compound  symmetry  method  volume [Å³/atom]  experiment
Mo2Ti3N5  Immm, no. 71  DFT (PBEsol)  10  -
La3Sn  Pm-3m, no. 221  DFT (PBEsol)  30  volume 33.65 Å³/atom (diffraction)